orthorhombic K₂O₂ [#64]
functional: DFT (r2SCAN)
volume: 18.8 Å³/atom
lab value: volume 19.10 Å³/atom (diffraction)

marcasite-type FeSe2 [Pnnm]
functional: hybrid DFT (HSE06)
volume: 16.5 Å³/atom
lab value: volume 16.61 Å³/atom (diffraction)

2H-SnS₂
functional: vdW-DF3-opt2
volume: 22.8 Å³/atom

monoclinic EuPO₄ [#14]
functional: LAK
volume: 12.1 Å³/atom
lab value: volume 11.57 Å³/atom (diffraction)

FeAl2O4 [Fd-3m]
functional: rev-vdW-DF2
volume: 9.7 Å³/atom
lab value: volume 9.69 Å³/atom (diffraction)

Cs₂AgInCl₆ double perovskite
functional: SCAN
volume: 28.8 Å³/atom
lab value: volume 28.68 Å³/atom (213 K, diffraction)

hexagonal Er [#194]
functional: PBE+D3
volume: 29.6 Å³/atom
lab value: volume 30.64 Å³/atom (diffraction)

FeB-type YPt
functional: DFT (PBEsol)
volume: 21.4 Å³/atom